First-principles data

1. Cd2B (P-3m1): r2SCAN meta-GGA density of states within about 0.2 eV of the Fermi energy 0.284 states/eV per atom, ħω_p (directional average) 7.684 eV, basal-plane Drude plasma energy ħω_p 7.958 eV, ħω_p,c 7.105 eV, product of resistivity and electron mean free path, averaged over directions 10.37 10⁻¹⁶ Ω m², ab-plane ρ × λ 9.741 10⁻¹⁶ Ω m²
2. GeO₅Sr₃ (#215), under 10 GPa: HSE06 hybrid DFT a-axis length 5.150 Å, density ρ 5.052 g/cm3, average distance from each atom to its closest neighbor 2.060 Å, minimum first-shell coordination distance d_min of O 1.726 Å, maximum first-shell O–neighbour separation r_max 2.734 Å, volumetric strain -8.725 %
3. PdTe2 (P-3m1): BEEF-vdW volume per atom 26.2 Å³/atom; vs experiment: volume 23.90 Å³/atom (113 K, diffraction)
4. Pb2ZnSSe2 (P-3m1): TM density of states within about 0.2 eV of the Fermi energy 0.011 states/eV per atom